r²SCAN predicts that Sr2CdTeO6 [P21/c] has a static dielectric constant ε_0 of 14.
r²SCAN gives ordered Sr0.25Ca0.75O [Pm-3m, cubic] a static dielectric constant ε_0 of 18.
r2SCAN+U and HSE06 gives SnVO4 [I41md, tetragonal] a static dielectric constant ε_0 of 143.
r²SCAN gives Ba2BiO4 [C2] a static dielectric constant ε_0 of 27.
r²SCAN gives Zn2TiF8 [C2/m] a static dielectric constant ε_0 of 11.
r²SCAN gives chalcopyrite magnesium germanium phosphide a static dielectric constant ε_0 of 11.
r²SCAN predicts that La3CdAlS7 [P63] has a static dielectric constant ε_0 of 18.
r2SCAN+U and HSE06 predicts that MnGaF5 [C2/c, monoclinic] has a static dielectric constant ε_0 of 8.
r²SCAN gives Ba2HfO4 [I4/mmm] a static dielectric constant ε_0 of 29.
r2SCAN and r2SCAN+rVV10 gives LiY(BH4)4 [P-42m] a static dielectric constant ε_0 of 4.
r²SCAN gives ordered CuIn0.5Al0.5Se1.5S0.5 [P1, triclinic] a static dielectric constant ε_0 of 11.
As measured, CuBr2 (C2/m) has a static permittivity of 8.1 (single crystal, along c, 80 K, capacitance at 100 kHz). r2SCAN+rVV10 and HSE06 gives copper(II) bromide [C2/m, monoclinic] a static dielectric constant ε_0 of 7.
r2SCAN+U and HSE06 predicts that VSF3 [P21/c, monoclinic] has a static dielectric constant ε_0 of 7.
r²SCAN gives Cs2Al2Sb2O7 [P-3m1, trigonal] a static dielectric constant ε_0 of 7.
r²SCAN predicts that potassium rhodizonate (KC3O3) has a static dielectric constant ε_0 of 6.
r2SCAN and HSE06 predicts that Ca3Gd4O9 [R3, rhombohedral] has a static dielectric constant ε_0 of 25.
Experimentally, Mg2SiO4 (forsterite, orthorhombic, Pnma) has a static permittivity of 6.2. r²SCAN predicts that magnesium orthosilicate [Cmc21, orthorhombic] has a static dielectric constant ε_0 of 15.
r²SCAN gives Mg2Sn3O8 [C2/m] a static dielectric constant ε_0 of 9.
r2SCAN+U and HSE06 gives double perovskite Sr2CoTeO6 a static dielectric constant ε_0 of 15.
r²SCAN gives CsNaTiO3 [Cmcm, orthorhombic] a static dielectric constant ε_0 of 11.
r²SCAN gives La2AgCuO2Te2 [P-4m2, tetragonal] a static dielectric constant ε_0 of 21.
r²SCAN predicts that BaYGe4N7 [P63mc, hexagonal] has a static dielectric constant ε_0 of 15.
PBEsol+U predicts that Ca3Mo2Si3O12 [Ia-3d] has a static dielectric constant ε_0 of 10.
Experiment gives BaLa2ZnO5 (I4/mcm) a static permittivity of 20.3 (ceramic, at microwave frequency). r²SCAN gives BaLa2ZnO5 [I4/mcm, tetragonal] a static dielectric constant ε_0 of 31.
r²SCAN gives Ba3Rh2MoO9 [P63/mmc, hexagonal] a static dielectric constant ε_0 of 22.
r²SCAN predicts that hafnium oxysulfide [P213, cubic] has a static dielectric constant ε_0 of 15.
r²SCAN gives half-Heusler TiPtGe [F-43m, cubic] a static dielectric constant ε_0 of 22.
r²SCAN gives beryllium diphosphide [C2/c, monoclinic] a static dielectric constant ε_0 of 9.
r2SCAN and HSE06 predicts that CrThS3 [Pnma, orthorhombic] has a static dielectric constant ε_0 of 21.
r2SCAN+U predicts that Ba4NiO6 [R-3c, rhombohedral] has a static dielectric constant ε_0 of 20.
r²SCAN predicts that ZnP [Pbca, orthorhombic] has a static dielectric constant ε_0 of 19.
r²SCAN gives lithium orthoantimonate [P2/c, monoclinic] a static dielectric constant ε_0 of 13.